DFT results

IrSr2H5 in I4mm / DFT (LDA) / lowest optical phonon frequency at Γ (imaginary shown as negative) 118.4 cm^-1
Pt2Si in I4/mmm, +1% uniaxial strain along [001] / DFT-PBEsol / lowest optical phonon frequency at Γ (imaginary shown as negative) 131.0 cm^-1 / phonon-limited basal-plane resistivity at room temperature 4.705 μΩ-cm / 300 K lattice-scattering resistivity along c 3.386 μΩ-cm / λe-ph 0.251 / electron mean free path (EMFP) at room temperature 35.20 nm; vs lab value: Pt2Si (I4/mmm): resistivity 35.2 μΩ cm (film, 295 K, four-point probe)
rhombohedral perovskite CuLaO3, uniaxially strained by +2.4% along [0001] / PET-OMat-S (machine-learned potential) / energy difference ΔE with respect to the unstrained lattice 3.655 meV/atom / applied uniaxial stress (σ > 0 for tension) 4.079 GPa
ZnBe2MgS4 in P-42m, +2% (001) biaxial strain / GW (G0W0@HSE06) / calculated bandgap energy 4.96 eV
PtGe2 in Pnnm, -2% (001) biaxial strain / DFT-PBEsol (remark: without LO-TO splitting) / ω_max(Γ) 255 cm^-1
TaPd5 in Cmmm, +2.4% biaxial strain in the (010) plane, other dimensions held / MACE-MPA-0 (machine-learned potential) / energy difference ΔE with respect to the unstrained lattice 21.91 meV/atom / mean in-plane normal stress in the tension-positive convention 8.789 GPa
AuYO2 in R-3m / DFT-PBEsol / elastic stiffness c13 100.6 GPa / elastic stiffness c33 291.9 GPa / elastic stiffness c44 8.95 GPa / isotropic Poisson ratio (VRH) 0.394
B3GaSb4 in P3m1 / DFT-r2SCAN / ρ 5.984 g/cm³ / average nearest-neighbor distance ⟨dNN⟩ 2.325 Å / cell parameter a 3.829 Å / unit-cell edge length c 12.88 Å / d_avg (Sb site to first-shell neighbours) 2.320 Å